Ba3Si5 (P-62m) / mBEEF / formation enthalpy -0.39 eV atom⁻¹
Al1 As2 Ga1 (P2_1/m, #11) / DFT (PBEsol) / formation enthalpy -0.18 eV atom⁻¹
As4 Cd1 Ge2 Mg1 (I-4, #82) / TM (remark: doubtful: it includes the strain energy of another functional's geometry) / formation enthalpy -0.14 eV atom⁻¹
In1 Ti2 (P6_3/mmc, #194) / r2SCAN meta-GGA / formation enthalpy -0.19 eV atom⁻¹
LiSr2O6I (R-3) / PBEsol+D3(BJ) / formation enthalpy -2.12 eV atom⁻¹
Ge2 Sn1 (P-3m1, #164) / DFT (PBEsol) / formation enthalpy 0.04 eV atom⁻¹
Au1 Bi3 O6 (P2/m, #10) / r2SCAN meta-GGA / formation enthalpy -1.02 eV atom⁻¹
Ag1 Ca2 Se4 Y1 (P2/m, #10) / r2SCAN meta-GGA / formation enthalpy -1.84 eV atom⁻¹
antiperovskite Sr3SnO (Pm-3m) / DFT-LDA / formation enthalpy -1.71 eV atom⁻¹
Fe4RuIrAl6 (I4/mmm) / HSE06 hybrid DFT (remark: doubtful) / formation enthalpy -0.44 eV atom⁻¹
ZnHfO3 (Amm2) / MACE-MPA-0 (machine-learned potential) / formation enthalpy -2.53 eV atom⁻¹
Ta2 Ti1 W4 (R-3m, #166) / DFT (PBEsol) / formation enthalpy -0.05 eV atom⁻¹
Mg2 Se4 Si1 (I-42m, #121) / SevenNet-0 (machine-learned potential) / formation enthalpy -0.89 eV atom⁻¹
strontium orthoplumbate (I4/mmm, #139) / MACE-MPA-0 (machine-learned potential) / formation enthalpy -2.12 eV atom⁻¹ [experiment: Sr2PbO4 (Pbam): formation enthalpy = -1565 kJ/mol (powder, 298.15 K, isoperibol solution calorimetry in 6M HCl)]
Ag1 Cu1 Se4 Sn1 Zn1 (I-4, #82) / LAK (remark: doubtful: it includes the strain energy of another functional's geometry) / formation enthalpy -0.48 eV atom⁻¹
Ag4 Cu1 (I4/mmm, #139) / optB88-vdW / formation enthalpy 0.04 eV atom⁻¹
GaAlSb2S6 (R3m) / rVV10 / formation enthalpy -0.58 eV atom⁻¹
As1 Cd1 N1 U1 (R-3m, #166) / PET-OMat-S (machine-learned potential) / formation enthalpy -0.78 eV atom⁻¹
Al1 In1 S2 (C2, #5) / PET-MAD-S 1.6 (machine-learned potential) (remark: doubtful: it relaxed to a cell whose proportions differ from the given one's by over 8%) / formation enthalpy -0.94 eV atom⁻¹
Cs2 K2 S1 Se1 (P4mm, #99) / DFT (PBEsol) / formation enthalpy -0.95 eV atom⁻¹
Al1 Ge2 In1 Sr1 (P3m1, #156) / r2SCAN meta-GGA / formation enthalpy -0.42 eV atom⁻¹
Hf1 Ni1 Pt1 Zn1 (F-43m, #216) / MS-B86bl / formation enthalpy -0.68 eV atom⁻¹
VAg2 (P6/mmm) / DFT (PBEsol) (remark: not the ground state; doubtful) / formation enthalpy 0.40 eV atom⁻¹
Cs2 I3 K1 (P-3m1, #164) / rSCAN (remark: doubtful: it includes the strain energy of another functional's geometry) / formation enthalpy -1.83 eV atom⁻¹
NiPtF6 (R-3) / DFT (PBEsol) / formation enthalpy -1.48 eV atom⁻¹
CuInSiTe4 (I-4) / MS0 / formation enthalpy -0.16 eV atom⁻¹
Li3 P1 Se3 Te1 (Cm, #8) / r2SCAN meta-GGA / formation enthalpy -0.81 eV atom⁻¹
Ba4Ag3AuAs2P2 (Imm2) / HSE06 hybrid DFT (remark: doubtful: it includes the strain energy of another functional's geometry) / formation enthalpy -0.91 eV atom⁻¹
Ag1 Cu2 Mg3 (P4/mmm, #123) / DFT (PBEsol) / formation enthalpy -0.12 eV atom⁻¹
Hf1 Si1 Ti1 (P4/nmm, #129) / HSE06 hybrid DFT (remark: doubtful: it includes the strain energy of another functional's geometry) / formation enthalpy -0.78 eV atom⁻¹
ZnCdTe2 (Cm) / r2SCAN meta-GGA / formation enthalpy -0.56 eV atom⁻¹
Cd3 S1 Se2 Te1 Zn1 (Cm, #8) / DFT-LDA (remark: doubtful: it includes the strain energy of another functional's geometry) / formation enthalpy -0.51 eV atom⁻¹